Computed values

[DFT (PBEsol)] BaPtSiSn2 (I4mm): average volume per atom = 24 A^3/atom
[r2SCAN+D4] AlAs, -2% (111) biaxial strain (remark: without LO-TO splitting): ω_max(Γ) = 376 cm⁻¹; vs experiment: unstrained AlAs (zinc blende, F-43m): highest zone-centre phonon = 363 cm⁻¹ (Raman)
[r2SCAN meta-GGA] Ga2Se6Zn3 (R3), uniaxial strain ∥ [0001]: -1%: unit-cell edge length a = 6.882 Å, c lattice constant = 19.16 Å, crystal density = 5.130 g/cm³, mean nearest-neighbour (NN) spacing = 2.405 Å, minimum distance from Se to its nearest neighbors = 2.371 Å, longest Se bond length in the first coordination shell = 2.514 Å
[PET-OMat-S (machine-learned potential)] Al2Ca2Cd3Ga2Zn (C2): GH = 24.66 GPa, isotropic Young's modulus in the Voigt–Reuss–Hill (VRH) scheme = 63.45 GPa, highest Γ-point phonon frequency of the simulation cell = 249.7 cm⁻¹, energy of mixing ΔE_mix (reference states: CaZn2GaAl and CaCd2GaAl, both in space group Imm2) = 6.256 meV atom⁻¹, Poisson's ratio (Hill) = 0.286, longitudinal wave velocity of the polycrystalline aggregate = 4.037 km/s
[HSE06 hybrid DFT] Ca3PbSn2Te6 (C2/m), -0.5% (001) biaxial strain: unit-cell edge length a = 14.25 Å, lattice parameter b = 6.367 Å, c lattice constant = 9.089 Å, crystal density = 5.651 g/cm³, mean nearest-neighbour (NN) spacing = 3.172 Å, minimum distance from Te to its nearest neighbors = 3.156 Å
[r2SCAN meta-GGA] O8Sr6Zr (Fm-3m), uniaxial ε_[111] = +4.5%, ε⊥ = 0: frequency of the lowest Γ-point optical mode (negative values denote imaginary frequencies) = 57.90 cm⁻¹, direction-averaged optical dielectric constant = 3.371, direction-averaged n(0) = 1.836, extraordinary minus ordinary refractive index = 0.017
[DFT (PBEsol)] CSi (I2_12_12_1), -0.5% (001) biaxial strain (remark: without LO-TO splitting): ω_max(Γ) = 871 cm⁻¹; vs experiment: unstrained CSi (3C (zinc blende), F-43m): highest zone-centre phonon = 797.5 cm⁻¹ (292 K, FTIR reflectance)
[SevenNet-0 (machine-learned potential)] As3Ga3InSb (Amm2): enthalpy of formation = -0.3 eV per atom
[HSEsol] AsTaY (I4/mmm), +1.5% (001) biaxial strain (remark: without LO-TO splitting): ω_max(Γ) = 219 cm⁻¹
[MACE-MPA-0 (machine-learned potential)] BaPbPtO3 (C2/m): Debye temperature derived from elastic moduli = 231.1 K
[DFT (PBEsol)] TiW2 (I4/mmm): DOS within ~0.2 eV of EF = 0.961 states/eV per atom, average vF = 4.407 10⁵ m/s, direction-averaged Drude plasma frequency = 6.429 eV, Drude plasma frequency for light polarized in the basal plane = 7.148 eV, c-axis Drude plasma frequency = 4.670 eV, orientationally averaged ρλ figure of merit = 6.614 10⁻¹⁶ Ω m²
[SevenNet-0 (machine-learned potential)] AuBaSn (P-6m2): GH = 13.31 GPa, isotropic Young's modulus in the Voigt–Reuss–Hill (VRH) scheme = 36.12 GPa, C11 = 70.60 GPa, C12 = 47.05 GPa, C13 = 26.68 GPa, C33 = 51.31 GPa